{"formula": "Al₂As₂GaP", "sg": "Imm2", "case": "(100) face, film 7.9 angstroms in thickness", "xc": "DFT (PBEsol)", "EA [eV]": 4.29}
{"formula": "HfWO4", "sg": "Cmmm", "case": "(010) surface, 3.5 Å film", "xc": "r2SCAN meta-GGA", "average nearest-neighbor distance [angstrom]": 1.989, "film thickness (nucleus to nucleus) [angstrom]": 2.435, "shortest interatomic distance [angstrom]": 1.951}
{"formula": "silver fluorosulfate", "sg": "C2/m", "case": "free-standing 2D crystal, 1 layer thick", "xc": "DFT-LDA", "remark": "doubtful: it includes the strain energy of another functional's geometry", "formation energy per atom [eV atom⁻¹]": -1.28}
{"formula": "ordered In₀.₂₅Ga₀.₇₅As₀.₂₅P₀.₂₅Sb₀.₅", "sg": "Cm", "xc": "DFT (PBE)", "remark": "doubtful: it includes the strain energy of another functional's geometry", "mixing enthalpy with respect to Cm InGa₃As₂Sb₂ and Cm InGa₃P₂Sb₂ [meV/atom]": 9.054}
{"formula": "chalcopyrite silver gallium sulfide", "xc": "PBE0@PBE", "calculated lowest direct band-gap energy E_dir [eV]": 2.755, "expt.": "band gap = 2.7 eV (77 K, photoluminescence excitation)"}
{"formula": "ordered In₀.₂Al₀.₈Sb", "sg": "R3m", "case": "(112̄0) face, film 4.5 angstroms in thickness", "xc": "r2SCAN meta-GGA", "EA [eV]": 3.67}
{"formula": "rutile zinc fluoride", "sg": "P4₂/mnm", "case": "neutral Zn vacancy, 24-site supercell, μ_F at the F-rich limit", "xc": "DFT (PBE)", "formation enthalpy [eV]": 0.79}
{"formula": "ordered In₀.₇₅Al₀.₂₅P", "sg": "R3m", "case": "Zn dopant on an Al site, sublattice concentration 1/4", "xc": "PET-OMat-S (machine-learned potential)", "substitution energy [eV]": 0.96}
{"formula": "GaPd₂Sb", "sg": "Pmn2₁", "case": "(100) face, film 5.6 angstroms in thickness", "xc": "DFT (PBEsol)", "average DOS within approximately ±0.2 eV of the Fermi level [states/eV per atom]": 0.558}
{"formula": "ordered Sn₀.₅Ge₀.₅Se", "sg": "P2₁/m", "case": "free-standing 2D crystal, N = 2 layers", "xc": "rev-vdW-DF2", "valence band maximum below the vacuum level [eV]": 4.87}
{"formula": "Co₃F₈Zn", "sg": "P2/m", "xc": "HSEsol", "magnetization M [μ_B/atom]": 0.75}
{"formula": "ordered Ga₀.₂Al₀.₈P₀.₂Sb₀.₈", "sg": "R3m", "case": "(112̄0) face, film 6.4 angstroms in thickness", "xc": "DFT (PBEsol)", "surface energy σ [J/m^2]": 0.63}